Crystal	Space group	Case	Theory	Remark	Net moment [μB per atom]	experimental value
triiron tetraselenide	C2/m, monoclinic	-	PBEsol	-	0.4	saturation moment per atom = 0.1286 μB (powder, experimental value quoted from Lambert-Andron 1969)
SnVGe2	P-4m2, tetragonal	in the SnSiGe2 lattice	PBEsol	-	0.2	-
W2VN3	Immm, orthorhombic	in the Nb2VN3 lattice	revPBE	-	0.3	-
La4PdNiO8	C2/m, monoclinic	-	PBE	not the ground state	0.1	-